First-principles data

- SnPb2S3 (space group No. 71), +1.5% biaxial strain in the (010) plane: BLYP volume per atom 28.9 Å³/atom
- RhNbZr2 (space group No. 123): HSE06 density of electronic states g(E) within roughly 0.2 eV on either side of the Fermi level 0.795 states/eV per atom, mean Fermi velocity ⟨vF⟩ 4.238 10⁵ m/s
- Cu2MgSiTe4 (space group No. 121): PBEsol Debye temperature from elastic constants 219.8 K
- tellurium dioxide (space group No. 43), +2% biaxial strain in the (001) plane: PBEsol theoretical lowest direct bandgap 3.621 eV [lab value: unstrained TeO2 (alpha-TeO2 (paratellurite), P41212): smallest direct gap = 3.79 eV (powder, diffuse reflectance spectroscopy)]
- Hg4MgS4Se (space group R3m): HSE06 theoretical E_gap 0.74 eV
- CsCl3 (space group No. 166), on the lattice of CsBr3: r2SCAN theoretical E_gap 2.84 eV
- NbZrBa2O6 (space group No. 225), at 4 GPa: SevenNet-0 (machine-learned potential) volume per atom 14.5 Å³/atom
- HgTi2Cl4 (space group No. 12): r²SCAN+D3(BJ) lowest Γ-point phonon frequency excluding acoustic modes (imaginary reported as negative) 11.29 1/cm
- Sr2Au (space group I4/mcm): OFR2 density of electronic states g(E) within roughly 0.2 eV on either side of the Fermi level 0.821 states/eV per atom
- L12 Cu3Fe: HSE12 (remark: not the ground state) volume per atom 12.6 Å³/atom
- ZrTa2AsP2 (space group No. 38): PBEsol (remark: without LO-TO splitting) top zone-centre optical mode 354 1/cm
- AuPtRhY (space group No. 47): MS-B86bl formation energy from the elements -0.76 eV/atom
- Zn3CdSe2Te2 (space group No. 6), -3.6% biaxial strain in the (010) plane, other dimensions held: PBEsol theoretical E_gap 0.66 eV
- In2SrP2 (space group No. 166): HSE06 theoretical E_gap 0.86 eV
- AgZrHfMg (space group No. 99): PBEsol theoretical E_gap 0.00 eV
- YAcRb2S4 (space group No. 10): r2SCAN volume per atom 30.3 Å³/atom